DFT results

* triclinic Mg₂V₂O₇ (P1̄): r²SCAN average linear thermal expansion coefficient at 300 K 12.4 ppm/°C, Gruneisen constant at 300 K 1.23, thermal pressure slope αV·KT at 300 K 3.0 MPa/K, zero-point volume expansion 0.97 % of volume, volume V at T = 300 K 12.26 A^3/atom, ρ(300 K) 3.23 g/cm³ [observed: volume 12.13 Å³/atom (diffraction), density 3.26 g/cm³ (triclinic, from X-ray cell)]
* monoclinic Ba₅CaTe₆ (C2/m), at 600 K: r2SCAN+rVV10 frequency ω at which the normalized cumulative κL of 100 nm grains reaches 50% 43 cm-1, frequency ω at which the normalized cumulative κL of 100 nm grains reaches 90% 77 cm-1
* monoclinic CuPt₂S₄ (P2/m), CB electrons: HSE06 + spin-orbit coupling maximum power factor per unit relaxation time (PF/τ) for Seebeck magnitudes ≥ 100 μV/K at 300 K 11 ×10¹⁰ W/(m K² s)
* Heusler LiAg₂In, CB electrons: r2SCAN + spin-orbit coupling (remark: The undoped crystal's own electrons and holes change the coefficient by 10 μV/K or more up to 10²¹ per cm³ at 300 K, up to 10²¹ at 600 K and up to 10²¹ at 900 K, and the second set's often at heavier doping and lower temperature too. Those values, of which some even have their sign reversed, hang on the overlap, and on giving electrons and holes the same relaxation time. r2SCAN can close a real gap) Seebeck coefficient at 900 K and a carrier concentration of 1e+18 cm⁻³ 1 μV/K, Seebeck coefficient at 900 K and a carrier concentration of 1e+19 cm⁻³ 1 μV/K, Seebeck coefficient at 900 K and a carrier concentration of 1e+20 cm⁻³ 1 μV/K, Seebeck coefficient at 900 K and a carrier concentration of 1e+21 cm⁻³ 1 μV/K
* triclinic Pd₂CrO₆ (P1̄), at 600 K: r2SCAN+rVV10 phononic part of the thermal conductivity 9.6 W/m-K, monoisotopic lattice thermal conductivity 9.7 W/m-K, lattice thermal conductivity κL for 100 nm grains 7.3 W/m-K, lattice thermal diffusivity (D_lat) 2.8 mm²/s, volumetric specific heat at constant volume 3.40 MJ/(m³ K), heat-capacity-weighted anharmonic linewidth (% of frequency) 3.1
* monoclinic GdZrF₇ (P2₁), Zr 3d core level, reference: zirconium, in space group 194: r²SCAN EB measured from E_VBM 179.99 eV, core-level shift 1.19 eV, initial-state contribution to the core-level shift -2.28 eV, screening contribution to ΔEB 3.47 eV
* γ-Zn₃(PO₄)₂: HSE06 high-frequency relative permittivity 2.70, refractive index (RI) 1.64, optical birefringence 0.043, optical reflectivity at photon energies below Eg 0.059, electronic polarizability 13.8 Å³ per formula unit
* monoclinic AgCr₃O₈ (C2/m), at 300 K: r2SCAN+U third-order force as a percentage of the second-order force for classical thermal displacements 15, four-phonon scattering as a percentage of all scattering of heat-carrying phonons 16, percentage of lattice thermal conductivity from wave-like tunnelling 13